{"formula": "CoPt", "sg": "P63/mmc, No. 194", "xc": "r²SCAN", "formation energy [eV/atom]": -0.04, "lab value": "CoPt (P4/mmm): formation enthalpy -25 kJ/mol (thermochemical compilation)"}